Computed values

Compound  Symmetry  System  Method  Remark  Result  experimental value
InSb2  P4/mmm  -  r2SCAN+rVV10  -  formation energy 0.05 eV/atom  -
Tl2PdAs4Se8  C2/c  -  HSE06  -  calculated band gap 0.86 eV  -
monoclinic Cu₂CdSiSeS₃ (111) surface  Cm  -  r2SCAN+rVV10  -  surface energy 0.65 J/m2  -
orthorhombic NiBeSi  Pnma  -  PBEsol  -  bulk modulus 175 GPa  -
monoclinic BiSbAs₂  Pm  -  r2SCAN+rVV10  -  density 7.36 g/cm³; cohesive energy 2.89 eV/atom; states at Fermi level 0.065 per eV per atom  -
cubic MoN  Pm3̄m  -  r2SCAN  -  bulk modulus 334 GPa  MoN (hexagonal delta, P63mc): bulk modulus 335 GPa (powder, synchrotron XRD in diamond-anvil cell)
AgCl2  I41/amd  (110) surface  r2SCAN+rVV10  perhaps lowered by a distortion  surface energy 0.32 J/m2  -
monoclinic MoO₃  Cc  -  r2SCAN+U, at 0 K, by one route  -  spontaneous polarisation 97.6 μC/cm²  -